Q: What does r2SCAN+D4 give for Al4TeSe2S in P3m1?
A: The calculated smallest direct gap is 1.879 eV.

Task: estimate the DFT (r2SCAN) result for NaBiTi2O6 in P4/mmm.
Answer: calculated smallest direct gap 2.790 eV
Measurements on NaBiTi2O6 (alloy, R3c) find a band gap of 3.26 eV (diffuse reflectance).

Q: What does HSE06@PBE give for In3Al3PAs5 in P3m1?
A: The calculated smallest direct gap is 1.370 eV.

Task: estimate the PBE+D4 result for Cu2BiSbTe4 in #11 (remark: doubtful: the gap is so narrow that the bands may be crossed or inverted).
Answer: calculated smallest direct gap 0.521 eV

Q: What does revPBE give for K3P in P63/mmc?
A: The calculated smallest direct gap is 0.355 eV.

Q: What does DFT-PBEsol give for the zinc hafnium oxide ZnHf2O5 in #63?
A: The calculated smallest direct gap is 3.990 eV.

Q: What does DFT (LDA) give for ordered RbO3I0.5Br0.5 in #160 (+1.5% biaxial strain in the (10-10) plane)?
A: The calculated smallest direct gap is 2.425 eV.

Q: What does DFT-PBEsol give for Rb2SnBrClI4 in #107?
A: The calculated smallest direct gap is 0.228 eV.

Q: What does HSE06@PBE give for a sheet of Sb2SeTe2 (+0.5% uniaxial strain along a shortest lattice vector)?
A: The calculated smallest direct gap is 1.178 eV.

Task: estimate the HSE06@PBE result for ordered Sn1.5Ge0.5SiN4 in #6 (+0.75% uniaxial strain along [010]).
Answer: calculated smallest direct gap 2.300 eV

Task: estimate the PBE0 result for the potassium silver bromide KAgBr2 in #164 (at 1 GPa).
Answer: calculated smallest direct gap 3.912 eV

Task: estimate the GFN1-xTB (tight binding) result for ordered MoSe1.25S0.75 in #8.
Answer: calculated smallest direct gap 1.281 eV

Q: What does DFT-PBEsol give for MgZn4O5 in R3m (at 10 GPa)?
A: The calculated smallest direct gap is 0.985 eV.
Experiment gives Zn0.8Mg0.2O (alloy, Fm-3m) a smallest direct gap of 4.73 eV (film, abstract says band gap).

Task: estimate the DFT-PBE result for YSc6InN8 in C2/m (at 12 GPa).
Answer: calculated smallest direct gap 0.348 eV

Q: What does DFT-PBEsol give for HfGe4SiN8 in R3m (+1.6% biaxial strain in the (10-10) plane, other dimensions held)?
A: The calculated smallest direct gap is 1.542 eV.

Q: What does rSCAN give for the lithium bismuth titanium oxide LiBiTi2O6 in #25 (+1.2% uniaxial strain along [100])?
A: The calculated smallest direct gap is 3.534 eV.

Task: estimate the hybrid DFT (HSE06) result for Zn3SSe2 in #63.
Answer: calculated smallest direct gap 1.536 eV

Task: estimate the HSE06@PBE result for ordered InGa0.5Al0.5O3 in #8 (-1% uniaxial strain along [010]).
Answer: calculated smallest direct gap 3.195 eV

Q: What does DFT (LDA) give for caesium antimony iodide in #164 (+1.6% biaxial strain in the (0001) plane)?
A: The calculated smallest direct gap is 1.500 eV.

Task: estimate the HSE06@PBE result for LiAgF4 in P21/c.
Answer: calculated smallest direct gap 3.759 eV

Task: estimate the hybrid DFT (HSE06) result for titanium orthosilicate in #65 (on the lattice of SnSiO4).
Answer: calculated smallest direct gap 2.601 eV

Q: What does DFT-PBE give for lanthanum yttriate in #156 (at 10 GPa)?
A: The calculated smallest direct gap is 4.455 eV.

Task: estimate the DFT-PBE result for CaAgOF in #129 (on the lattice of PbAgOF).
Answer: calculated smallest direct gap 0.199 eV

Task: estimate the HSE06@PBE result for monoclinic caustic soda (+1.5% biaxial strain in the (010) plane).
Answer: calculated smallest direct gap 4.726 eV

Q: What does HSE06@PBE give for the gallium aluminum nitride GaAl2N3 in #8 (Cm order with 50% unlike pairs)?
A: The calculated smallest direct gap is 4.500 eV.
Measurements on GaAl2N3 (alloy, P63mc) find a band gap of 4.87 eV (film, optical transmittance and reflectance).

Task: estimate the hybrid DFT (HSE06) result for PbAs2O2Te2 in #166.
Answer: calculated smallest direct gap 1.030 eV

Task: estimate the GW (G0W0 from PBE) result for the aluminum gallium arsenide AlGa2As3 in #156.
Answer: calculated smallest direct gap 1.272 eV

Q: What does HSE06@PBE give for YSb5O12 in R-3m?
A: The calculated smallest direct gap is 4.680 eV.

Task: estimate the WC result for InAlPAs in R3m (-1% biaxial strain in the (0001) plane).
Answer: calculated smallest direct gap 0.706 eV

Task: estimate the r2SCANh result for Sc2HfSiO7 in #8.
Answer: calculated smallest direct gap 6.120 eV

Task: estimate the HSE06@PBE result for Pb3S2Se in #139 (+1% biaxial strain in the (001) plane).
Answer: calculated smallest direct gap 0.611 eV

Q: What does HSE06@PBE give for the lanthanum yttrium gallium oxide LaYGa2O6 in #123 (at 6 GPa)?
A: The calculated smallest direct gap is 5.359 eV.